Simulation summary

Formula  Symmetry  System  Theory  Remark  Calculated E_gap [eV]  experiment
orthorhombic Sr₂ZnPBi  Cmc2₁, #36  under 8 GPa  HSE12  -  0.53  -
tetragonal BaSnO₃  P4/mmm, #123  lattice parameters set to BaTiO₃ values  DFT-HSE06  -  4.05  BaSnO3 (cubic): band gap 2.95 eV (single crystal, indirect, undoped, optical absorption)
tetragonal TiAlPt₁₀P₂  I4/mmm, #139  -  optPBE-vdW  -  0.00  -
trigonal HfMoS₃Te  P3m1, #156  -  r2SCAN+rVV10  -  0.00  -
PdSnTeSe3  P21  +1% uniaxial strain along [010]  DFT-PBEsol  -  0.00  -
anti-CdI2-type Ti₂O  -  sheared by +6.75% between the [0001] and [1-100] axes  DFT-PBEsol  -  0.00  -
CaCu4In2Sn  R-3m  -  SOGGA  -  0.00  -
orthorhombic Pb₂MgZnS₄  Pmm2, #25  lattice parameters set to Pb₂MgSnS₄ values  HSEsol  -  1.42  -
chalcopyrite CuGaS₂  -  -  PBE0  -  2.86  band gap 2.53 eV (chalcopyrite, 298 K, direct)
rhombohedral In₃Al₄As₄Bi₃  R3m, #160  under 4 GPa  vdW-DF-C09  -  0.00  -
triclinic C₁₁H₂₀N₂O₃  P1, #1  -  rVV10  doubtful: the cell isn't fully relaxed  4.61  -
tetragonal Ti₄W₅  I4/mmm, #139  under uniaxial strain of +3.6% in the [100] direction, other dimensions fixed  DFT-PBEsol  -  0.00  -
monoclinic Sc₂Ga₄AlInO₁₂  C2, #5  +2% strain applied along the [100] axis  DD-r2SCANH  -  5.53  -
tetragonal Ca₂CrO₃Br  P4/nmm, #129  -  DFT (LDA)  not the ground state  0.47  -
cubic Zr₄Co₇Ge₆  Im-3m, #229  -  TM  -  0.00  -
orthorhombic GaAl₃P₂As₂  Amm2, #38  -0.8% equibiaxial strain in (010)  optB88-vdW  -  1.29  -
orthorhombic CdPb₃S₃Se  Pmmm, #47  lattice parameters set to MgPb₃S₃Se values  DFT-HSE06  -  0.44  -
rhombohedral Al₃ScO₆  R-3, #148  -  DFT-r2SCAN  -  5.21  -
orthorhombic ZrSc₅AlAs₂  Amm2, #38  -  DFT-HSE06  -  0.00  -
monoclinic MoW₅Ir₄Ni₂  Cm, #8  -  DFT-HSE06  -  0.00  -
NaLiV2Se3S  C2/m  -  evGW0@r2SCAN  -  0.81  -
monoclinic Ta₂WSnS₈  Cm, #8  under 2 GPa  vdW-DF3-opt1  -  0.00  -
monoclinic C₄H₉NO₄Se  Pc, #7  -  DD-r2SCANH  -  7.28  -
monoclinic CaAu₂GeS₂Se₂  C2, #5  +1.2% equibiaxial strain in (100)  TASK  -  2.11  -
orthorhombic CClN  Pmmn, #59  under 1.5 GPa  DD-r2SCANH  -  9.16  -
A15 Nb₃Ir  -  -1.2% equibiaxial strain in (111)  DFT-r2SCAN  -  0.00  unstrained Nb3Ir (Pm-3n): band gap 0 eV (a metal, no gap)
hexagonal CeFe₂Mg₃  P6/mmm, #191  lattice parameters set to CeFe₂Al₃ values  DFT-PBEsol  doubtful  0.00  -
rhombohedral NiGaSi₂O₆  R3, #146  R3 chemical order, 50% hetero-pairs  DFT-HSE06  -  0.96  -
orthorhombic CaMgTi₄O₁₀  Amm2, #38  +1% strain applied along the [001] axis  DD-r2SCANH  -  6.13  -
PbHgSTe  I-4m2  -  DFT-HSE06  -  0.00  -
monoclinic Sr₂ZrPbO₆  P2₁/c, #14  -  DFT-PBEsol  -  2.42  -
monoclinic Cu₄SnGeTe₆  Cm, #8  +1% strain applied along the [010] axis  DFT-HSE06  -  0.00  -